Simulation summary

When Ga4PAs3 [Amm2] is calculated with GFN1-xTB (tight binding), the cell volume per atom is 23.6 A^3/atom.
We ran r²SCAN on FeAg12In3 [P4/mmm] and found that its total magnetic moment per atom is 0.20 Bohr magnetons per atom.
When Ti2MoGe6 [C222] (under biaxial strain of +1% in the (001) plane) is calculated with r2SCAN+SOC, the DOS near EF (about ±0.2 eV) is 0.311 states/eV per atom, the elastic strain energy is 2.944 meV atom⁻¹ and the mean in-plane stress (negative in compression) is 2.952 GPa.
We ran MS1 on Ir2Co4PtGeSi4 [I4mm] and found that its DOS near EF (about ±0.4 eV) is 0.307 states/eV per atom, its spin polarisation of the electronic states near the Fermi level is -1.84 % and its highest spin moment of any atom is 0.894 Bohr magnetons.
We ran r²SCAN on GaAl2Te3 [C2/m] and found that its theoretical minimum direct energy gap is 1.847 eV.
When ZnSnCl6 [P-3] is calculated with vdW-DF-C09 (remark: doubtful: it includes the strain energy of another functional's geometry), the energy difference ΔE with respect to the R-3 ordered configuration is 21.80 meV atom⁻¹.
We ran GGA-PBEsol on Ti6ZnSn [P4/mmm] and found that its cell volume per atom is 16.4 A^3/atom.
When Si2CGe [Pmc21] (under biaxial strain of -1.5% in the (100) plane) is calculated with HSE12s, the theoretical band gap Eg is 0.00 eV.
When C3H6N2S [P21/c] is calculated with PET-OMAD-S+D3(BJ) (machine-learned potential) (remark: doubtful: the cells may differ in a second way, such as a distortion that only some of them made, so their differences needn't come from the stated change), the lowest ω_opt(Γ) (< 0 if imaginary) is 47.54 cm-1.
We ran r²SCAN on In4AlN4Sb [R3m] (+1% biaxial strain in the (0001) plane) and found that its lattice strain perpendicular to the (0001) planes is -0.872 %.
When CsRhSe2 [R-3m] is calculated with MACE-MPA-0 (machine-learned potential) (remark: without LO-TO splitting), the highest-frequency Γ mode without LO–TO splitting is 204 cm-1.
When IrSi4O10 [P4/ncc] is calculated with LDA+U (remark: doubtful), the conduction-band effective mass is 4.36 m0.
In experiments on SO2 (Aea2), the volume is 18.45 Å³/atom (143 K, diffraction). When SO2 [Fm-3m] is calculated with vdW-DF3-opt2, the cell volume per atom is 9.8 A^3/atom.
We ran PET-OMat-S (machine-learned potential) on HgZn4S3Se2 [Imm2] (under biaxial strain of +2.4% in the (100) plane) and found that its cell volume per atom is 23.5 A^3/atom.
When Y3Ta2N5O2 [I4/mmm] is calculated with optB88-vdW, the theoretical band gap Eg is 0.45 eV.
We ran GGA-PBEsol on EuCo4As3 [P4/mmm] and found that its mass density is 8.601 g/cm^3, its nearest-neighbor distance averaged over all atoms is 2.382 Å, its lattice parameter a is 3.786 Å, its c lattice constant is 8.249 Å and its mean distance between the As site and its first-shell neighbors is 2.296 Å.
Experimentally, LaP2 (Cc) has a volume of 22.77 Å³/atom (diffraction). When LaP2 [Fm-3m] is calculated with r²SCAN, the cell volume per atom is 26.6 A^3/atom.
When Cs3RhF6 [R-3] is calculated with optB88-vdW, the cell volume per atom is 21.2 A^3/atom.
When K2TiN2 [P-3m1] (under biaxial strain of +2.4% in the (0001) plane) is calculated with PET-OMat-S (machine-learned potential), the cell volume per atom is 19.9 A^3/atom.
We ran SevenNet-0 (machine-learned potential) on TaV3Ir2Co4 [Pmc21] and found that its formation enthalpy is -0.24 eV atom⁻¹.
When W2CoNiAl4 [P4/mmm] is calculated with LDA, the DOS near EF (about ±0.2 eV) is 0.390 states/eV per atom.
When Ti8Ge [I4/mmm] (uniaxial [110] strain of -1%) is calculated with GFN1-xTB (tight binding), the elastic strain energy is 0.504 meV atom⁻¹ and the uniaxial stress (+ tensile, − compressive) is -0.976 GPa.
When MoCo3Si4 [R3] is calculated with HISS, the theoretical band gap Eg is 0.00 eV.
When SrHOCl [P3m1] is calculated with HSE, the cell volume per atom is 19.2 A^3/atom.
We ran r²SCAN on NiIn2O4 [Imma] and found that its absorption edge at α = 10 μm⁻¹ is 2.613 eV, its spectral reflectance at 589 nm is 16.71 %, its index of refraction at 589 nm is 2.378, its k (589 nm) is 0.100, its index of refraction at 193 nm is 1.681 and its k (193 nm) is 0.823.
We ran GGA-PBEsol on HfNb3O8 [R-3m] (under biaxial strain of -1% in the (0001) plane) and found that its DOS near EF (about ±0.4 eV) is 0.756 states/eV per atom, its elastic strain energy is 2.040 meV atom⁻¹ and its mean in-plane stress (negative in compression) is -2.311 GPa.
Experimentally, UAsS (P4/nmm) has a volume of 20.18 Å³/atom (diffraction). When UAsS [P4/nmm] is calculated with PET-OMat-S (machine-learned potential), the cell volume per atom is 20.0 A^3/atom.
When Mn2SbBi [R-3m] is calculated with r²SCAN, the cell volume per atom is 23.5 A^3/atom.
We ran GW (G0W0@r2SCAN) on MgBePbGeAs4 [C2] (on the lattice of MgBeSnPbAs4) (remark: doubtful) and found that its theoretical minimum direct energy gap is 0.500 eV.
When C22H16N2 [P21/c] (at a pressure of 1 GPa) is calculated with DD-r2SCANH, the theoretical band gap Eg is 3.56 eV.
When C8H12O4 [P-1] (at a pressure of 8 GPa) is calculated with r2SCAN+D3(BJ) (remark: without LO-TO splitting), the highest-frequency Γ mode without LO–TO splitting is 3606 cm-1.
When SnPt2O6 [C2/m] (+4.5% shear strain between [001] and [010]) is calculated with r²SCAN, the theoretical minimum direct energy gap is 2.161 eV.